{"compound": "PbHfO₃", "space_group": "No. 87", "method": "HSE", "theoretical Eg [eV]": 3.42, "observed": "PbHfO3 (perovskite, Pbam): band gap 3.4 eV (optical measurement)"}
{"compound": "(010) AgAu₅ surface", "space_group": "No. 12", "method": "r²SCAN", "E_vac − EF [eV]": 4.75}
{"compound": "TiV3C2As2", "space_group": "P3m1", "method": "r²SCAN", "G-modulus [GPa]": 135, "elastic modulus (E) [GPa]": 333}
{"compound": "Gd₃BiO₄Br₄", "space_group": "No. 38", "method": "r²SCAN", "G-modulus [GPa]": 23, "elastic modulus (E) [GPa]": 54}
{"compound": "(110) Hg₃CdTe₄ surface", "space_group": "No. 215", "method": "r2SCAN+rVV10", "specific surface energy [J m-2]": 0.29}
{"compound": "MgCdS₂", "space_group": "No. 115", "system": "copper at the cadmium position (Cu_{Cd})", "method": "the study of a defect (r2SCAN, against HSE06's band edges)", "E_f(defect) at EF = (EV + EC)/2 for the most favorable chemical potentials [eV]": 0.84}
{"compound": "Ag2CdSnTe4", "space_group": "I-42m", "system": "(001) surface", "method": "the study of adsorption in HSE06+D4 (starting from r2SCAN+rVV10's structures)", "O* adsorption energy ΔE_ads (hybrid DFT, HSE06+D4) [eV]": 1.94, "S* adsorption energy ΔE_ads (hybrid DFT, HSE06+D4) [eV]": 0.80, "ΔE_O* − ΔE_S* at the HSE06-D4 level [eV]": 1.137}
{"compound": "Mn₃Co₈Si₅", "space_group": "No. 221", "method": "r²SCAN", "G-modulus [GPa]": 128, "elastic modulus (E) [GPa]": 326}
{"compound": "NaSr3RuO6", "space_group": "R-3c", "method": "r²SCAN", "largest atomic magnetic moment [Bohr magnetons]": 1.58, "net magnetization [T]": 0.00, "FM stabilisation energy against the most favourable competing order [meV per magnetic atom]": -21}
{"compound": "Ag₂CdSiSe₄", "space_group": "No. 121", "method": "HSE06+D3", "formation energy [eV/atom]": -0.41}
{"compound": "Cs₃Hg₄", "space_group": "No. 71", "method": "r2SCAN+rVV10", "magnetic moment [μB/atom]": 0.00}
{"compound": "PbTi₃O₇", "space_group": "No. 11", "method": "HSE", "theoretical Eg [eV]": 3.31}